We ran DFT (r2SCAN) on tetragonal Al2 La1 Si2 [I4/mmm, No. 139] and found that its volume is 19.2 Å³ per atom.
We ran DFT (r2SCAN) on Ni3In2Se2 shandite (at 8 GPa) and found that its volume is 15.8 Å³ per atom.
When rhombohedral C1 Hf2 S1 [R3m, No. 160] is calculated with WC, the volume is 14.6 Å³ per atom.
We ran PET-OMat-S (machine-learned potential) on Ga3Al3As4Sb2 [Cm] and found that its volume is 25.8 Å³ per atom.
We ran hybrid DFT (HSE06) on Pb5S4Te [R-3m] (-1% biaxial strain in the (11-20) plane) and found that its volume is 27.7 Å³ per atom.
When orthorhombic ordered Cd0.125Zn0.875Se0.25Te0.75 [Pmm2, No. 25] (+1.6% (010) biaxial strain) is calculated with MACE-MPA-0 (machine-learned potential), the volume is 29.7 Å³ per atom.
When orthorhombic ordered In0.25Ga0.5Al0.25Sb [Amm2, No. 38] is calculated with DFT-PBEsol, the volume is 30.2 Å³ per atom.
When orthorhombic ordered Cd0.5Hg0.25Zn0.25Te [Pmm2, No. 25] is calculated with DFT (r2SCAN), the volume is 33.5 Å³ per atom.
When hexagonal Ag1 Au1 Rb2 S2 [P-6m2, No. 187] is calculated with DFT-PBEsol, the volume is 26.1 Å³ per atom.
When rhombohedral Mg2 Pb2 S5 Sn1 [R3m, No. 160] is calculated with r2SCAN+SOC, the volume is 22.6 Å³ per atom.
When monoclinic As2 Se1 Te2 [P21/m, No. 11] is calculated with MS1, the volume is 28.5 Å³ per atom.
Measurements on NbS (P-6m2) find a volume of 15.55 Å³/atom (diffraction). We ran SevenNet-0 (machine-learned potential) on NbS [Pm-3m] and found that its volume is 18.4 Å³ per atom.
Experiment gives unstrained GaS (P63/mmc) a volume of 21.57 Å³/atom (diffraction). When beta-gallium monosulfide (uniaxially strained by -1.5% along [0001]) is calculated with MACE-MPA-0+D3(BJ) (machine-learned potential), the volume is 21.1 Å³ per atom.
As measured, unstrained Si (Ia-3) has a volume of 18.26 Å³/atom (diffraction). When elemental silicon-III (-1% (111) biaxial strain) is calculated with HSEsol, the volume is 17.6 Å³ per atom.
Experimentally, Fe3 Sn1 (P63/mmc) has a volume of 13.98 Å³/atom (diffraction). When orthorhombic Fe3 Sn1 [Immm, No. 71] is calculated with MACE-MPA-0 (machine-learned potential), the volume is 13.7 Å³ per atom.
We ran SG4 on trigonal N2 Zn2 Zr1 [P-3m1, No. 164] and found that its volume is 12.3 Å³ per atom.